Simulation summary

monoclinic LaNbO$_{4}$ | r2SCAN+U | K$_{0}$ 103 GPa; vs experiment: bulk modulus = 111 GPa (high-pressure study to 3.3 GPa)